cubic NbO3Sr; DFT-r2SCAN; density of states within about 0.4 eV of the Fermi level 0.241 states/eV per atom
GeP2Si in Cm; PBE+D3(BJ) (remark: without LO-TO splitting); highest zone-center phonon 490 cm-1
δ-WN in P-6m2, (11-20) surface, 8.5 Å film; DFT-PBEsol; work function 4.54 eV [lab value: WN (phase not stated): work function 5 eV]
NbO2 in P63/mmc, sheet, 2 layers; PBE+D3(BJ); work function 7.05 eV
SSeW in P-3m1, sheet, 3 layers; PET-OMAD-S+D3(BJ) (machine-learned potential); cleavage energy 0.95 J/m2
orthorhombic PtSi; PET-MAD-S 1.6 (machine-learned potential); volume 15.2 Å³/atom [lab value: volume 14.79 Å³/atom (diffraction)]
MoS5Se3W3 in Pm, neutral S on the Se site (SSe) (next to 3 W), 24-atom cell, from the pure elements; MACE-MPA-0 (machine-learned potential) (remark: doubtful: it includes the strain energy of another functional's geometry); formation energy -0.48 eV
Cd2SeTe in P3m1; bond-order (force field); volume 30.7 Å³/atom
(110)-oriented AsLiSe2 surface in C2/m, 5.4 Å film; HSE06@PBE; electron affinity 4.69 eV
GeMnNi in P63/mmc, substitutional Al on the Ge site (AlGe), under -2% of biaxial strain in the (0001) plane (on the ordered crystal's own axes), 25% Al; RPBE; density of states within about 0.4 eV of the Fermi level 0.665 states/eV per atom; spin polarisation near the Fermi level -21.81 %; net spin moment of the cell 12.06 μB; largest spin moment on one atom 2.988 μB
Ga5InTe6 in Cm, sheet, 2 layers; r²SCAN+D4; ionization potential 5.11 eV
InGaPAs in R3m, neutral Ga vacancy, 28-atom cell, from the pure elements; DFT-PBE; formation energy 3.63 eV
Pd in Fm-3m, (001) surface, 13.7 Å film; DFT-PBE (remark: doubtful: it includes the strain energy of another functional's geometry); surface energy 1.67 J/m2 [lab value: Pd (fcc, Fm-3m): mean surface energy 2.1 J/m²]
(0001)-oriented beta-MoSi2 surface, 8.8 Å film; rev-vdW-DF2 (remark: doubtful: it includes the strain energy of another functional's geometry); surface energy 2.34 J/m2
Al2CoRu in Fm-3m; DFT-PBE (remark: doubtful); density of states within about 0.4 eV of the Fermi level 0.516 states/eV per atom
(100)-oriented B2Te5 surface in I4/m, 3.8 Å film; DFT-HSE06 (remark: doubtful: the cell's symmetry or starting geometry may have kept it from a lower structure); work function 5.52 eV
Ba4HfO12TiZr2 in I4/mmm; mBJ (remark: doubtful); electron effective mass 1.11 m_e
N3TiVZr in P3m1, neutral Zr on the vanadium site (Zr_V), 24-atom cell, from the pure elements; DFT (LDA) (remark: doubtful: it includes the strain energy of another functional's geometry); formation energy -1.70 eV
(001)-oriented Si surface in Ia-3, 10.0 Å film, hydrogen-capped; DFT-PBE; electron affinity 3.89 eV
quartz (O2Si) in P3221, (0001)-oriented surface, 9.1 Å film; r²SCAN0+D4; electron affinity 3.66 eV [lab value: O2Si (amorphous): electron affinity 0.9 eV (300 K, approximate)]
Mg3SSe2 in P3m1, (11-20) surface, 6.2 Å film; DFT-PBE; surface energy 0.49 J/m2
(110)-oriented thortveitite-type Lu2O7Si2 surface, 15.8 Å film; revPBE (remark: doubtful: it includes the strain energy of another functional's geometry); surface energy 0.89 J/m2
(0001)-oriented rhombohedral FOY surface in R-3m, 6.3 Å film; HSE06@PBE; ionization potential 7.60 eV
(11-20)-oriented Al2NP surface in P3m1, 8.7 Å film; DFT-PBE; ionization potential 5.07 eV
Cl2CrH12IN4 in C2/m, substitutional Br on the Cl site (BrCl), 1 in 4; DFT-PBEsol; calculated widest gap near the Fermi level 2.139 eV; calculated gap between filled and empty levels 2.139 eV
O3Pb4S, sheet; DFT-PBEsol; electron affinity 2.73 eV
GeCSi10 in P1; DFT-r2SCAN; calculated gap between filled and empty levels 0.177 eV
GaIn3Sb4 in Pm; DFT-r2SCAN (remark: doubtful: it includes the strain energy of another functional's geometry); formation energy -0.22 eV/atom
Li4P2Sr in R-3m; PET-OMAD-S (machine-learned potential); volume 17.3 Å³/atom
(110)-oriented C3Ta2V surface in I4/mmm, 6.5 Å film; DFT-PBE; work function 3.60 eV
alpha-PbF2 in Pnma, (010) surface, 9.6 Å film; PBE0@PBE; calculated smallest direct gap 6.304 eV [lab value: bulk PbF2 (cubic, Fm-3m): band gap 5.0 eV]
As2Au4PPb2Sb in Cm; PET-MAD-S 1.6 (machine-learned potential) (remark: doubtful: the cell and its end members may not have kept one structure); energy of mixing from Au4Pb2P3Sb and Au4Pb2As3Sb in the Cm structure 5.495 meV/atom